First-principles data

| compound | space group | system | functional | remark | result | observed |
|---|---|---|---|---|---|---|
| TaTiSi2 | No. 65 | (001)-plane biaxial strain: -1% | GGA-PBEsol | - | electronic DOS in a window of about ±0.2 eV centered on the Fermi energy 0.536 states/eV per atom; total energy per atom referenced to zero strain 2.102 meV atom⁻¹; average in-plane stress (tensile positive) -2.034 GPa | - |
| AgMg2GaSe4 | No. 31 | (010)-plane biaxial strain: +3.6% | r2SCAN+D4 | - | total energy per atom referenced to zero strain 16.13 meV atom⁻¹; average in-plane stress (tensile positive) 2.818 GPa | - |
| CuGaSSe | No. 164 | - | PBE+D3(BJ) | - | V/N 20.5 Å3/atom | - |
| ordered In0.75Ga0.25Se | No. 97 | pressure: 0.5 GPa | r²SCAN | - | calculated E_gap 0.23 eV | - |
| SnSi2C3 | No. 156 | - | r2SCAN+rVV10 | - | electronic DOS in a window of about ±0.2 eV centered on the Fermi energy 0.144 states/eV per atom | - |
| orthorhombic SiSe2 | - | (100)-plane biaxial strain: -1.5% | PET-OMat-S+D3(BJ) (machine-learned potential) | - | total energy per atom referenced to zero strain 2.076 meV atom⁻¹; average in-plane stress (tensile positive) -0.871 GPa | - |
| SnGeSiN4 | No. 6 | - | SevenNet-l3i5 (machine-learned potential) | - | V/N 13.2 Å3/atom | - |
| PtPd2Ni5Si8 | No. 6 | (100)-plane biaxial strain: -4.5% | GGA-PBEsol | - | maximum first-shell Pt–neighbour separation r_max 2.880 angstrom; strain perpendicular to the (100) plane 5.364 % | - |
| ordered Sr0.5Ca0.5Cd2Sb2 | No. 164 | (0001)-plane biaxial strain: -0.5% | GGA-PBEsol | - | a-axis lattice constant 4.650 angstrom; unit cell dimension c 15.29 angstrom; mass density 6.175 g/cm^3; avg. NN distance r_NN 2.938 angstrom; min. Ca–1NN distance 3.210 angstrom; maximum first-shell Ca–neighbour separation r_max 3.210 angstrom | - |
| TaWMoP3 | No. 38 | - | GGA-PBEsol | - | electronic DOS in a window of about ±0.2 eV centered on the Fermi energy 0.416 states/eV per atom | - |
| NaAlNb2O6 | No. 123 | pressure: 10 GPa | r²SCAN | - | calculated E_gap 0.00 eV | - |
| CrI2 | No. 4 | (010)-plane biaxial strain: +3% | r2SCAN+D3(BJ) | - | V/N 34.7 Å3/atom | unstrained CrI2 (Cmc21): volume = 33.43 Å³/atom (diffraction) |
| GaSc3N4 | I4/mmm | - | PET-OMat-S (machine-learned potential) | - | V/N 11.2 Å3/atom | - |
| As2O3 | No. 56 | - | HSE03 | - | calculated minimum direct energy gap 3.775 eV | As2O3 (monoclinic, P21/c): band gap = 4.0 eV |
| Ta2CGe | No. 166 | - | r²SCAN | - | V/N 14.4 Å3/atom | - |
| ordered In0.5Ga0.5As | No. 115 | cell parameters taken from InGaSb2 | r²SCAN | - | avg. NN distance r_NN 2.721 angstrom; As-site bond length averaged over the 4 nearest neighbours 2.751 angstrom | - |
| ScYN2 | No. 123 | - | GGA-PBEsol | - | V/N 12.8 Å3/atom | - |
| LiFeP | No. 129 | +3% [110] uniaxial strain | TPSS | - | calculated E_gap 0.00 eV | - |
| GaScN2 | P3m1 | - | MACE-MPA-0 (machine-learned potential) | without LO-TO splitting | highest optical phonon frequency at Γ 509 1/cm | - |
| TiMoTe4 | P2/m | - | rev-vdW-DF2 | - | electronic DOS in a window of about ±0.2 eV centered on the Fermi energy 0.764 states/eV per atom | - |
| ordered In0.8Al0.2Sb | No. 44 | pressure: 1.5 GPa | GGA-PBEsol | - | calculated minimum direct energy gap 0.154 eV | - |
| MgSnS2 | No. 99 | - | rev-vdW-DF2 | - | harmonic mean of the directional hole effective masses 0.732 mₑ | - |
| ordered GeS0.125Se0.375Te0.5 | No. 6 | - | LDA | - | harmonic mean of the directional hole effective masses 0.272 mₑ | - |
| PbVO3 | No. 99 | antiferromagnetic order between adjacent (110) planes | optB86b-vdW | doubtful: it includes the strain energy of another functional's geometry | relative energy vs. FM start -17.15 meV per V atom | - |